Calculated properties

Bi2Li3S4Se2Y (space group C2/m, no. 12) by r²SCAN+D4 -> volume 21.9 Å³ per atom
AlB2-type B2Ca by r²SCAN+rVV10 -> volume 12.1 Å³ per atom
DyN2Re (space group C2/m, no. 12) by r2SCAN -> volume 11.7 Å³ per atom
CuLuSrTe3 (space group Cmcm, no. 63) by r2SCAN -> volume 29.2 Å³ per atom
LiCu2TaTe4 (space group P-42m) by r2SCAN -> volume 29.2 Å³ per atom
Cu2Hf (space group P6/mmm, no. 191) by r2SCAN -> volume 14.8 Å³ per atom
Ca2Na (space group P-3m1, no. 164) by r2SCAN -> volume 41.8 Å³ per atom
CIrLu (space group P42/mmc, no. 131) by r²SCAN+rVV10 -> volume 15.3 Å³ per atom
Sr3CdZn5O9 (space group Cc) by PBEsol -> volume 14.5 Å³ per atom
wurtzite BP (space group P63mc) by HSE06 -> volume 11.6 Å³ per atom [lab value: BP (F-43m): volume 11.68 Å³/atom (diffraction)]
TcRh3 (space group R-3m) by r2SCAN -> volume 13.8 Å³ per atom
AgPS3 (space group C2/m, no. 12) by r²SCAN+D4 -> volume 21.2 Å³ per atom [lab value: volume 21.13 Å³/atom (diffraction)]
BeNi2Si2 (space group P-3m1, no. 164) by r2SCAN -> volume 11.2 Å³ per atom
ClLi4N (space group R-3m, no. 166) by r2SCAN -> volume 12.5 Å³ per atom
F7Pb2Sc (space group Immm, no. 71) by r2SCAN -> volume 13.5 Å³ per atom
O5V2 (space group I4/m, no. 87), no spin by r2SCAN -> volume 12.2 Å³ per atom [lab value: O5V2 (Pmmn): volume 12.80 Å³/atom (292 K, diffraction)]
CuLuTe2 (space group R3m, no. 160) by r²SCAN+rVV10 -> volume 27.5 Å³ per atom
HPt3Y (space group Pm-3m, no. 221) by r2SCAN -> volume 14.3 Å³ per atom
Bi2Li3PdY (space group R3m, no. 160) by r²SCAN+rVV10 -> volume 21.0 Å³ per atom
rock-salt ILi by r²SCAN+rVV10 -> volume 26.5 Å³ per atom [lab value: volume 27.00 Å³/atom (diffraction)]
Ga3Si5P2 (space group I-4m2) by r2SCAN -> volume 20.5 Å³ per atom
BaBi2Sb2Sn2 (space group R-3m, no. 166) by r²SCAN+rVV10 -> volume 34.4 Å³ per atom
AsIn3SSe2 (space group R3m, no. 160) by HSE06+D3 -> volume 25.7 Å³ per atom
RbSbZn (space group P63/mmc, no. 194) by HSE06 -> volume 34.1 Å³ per atom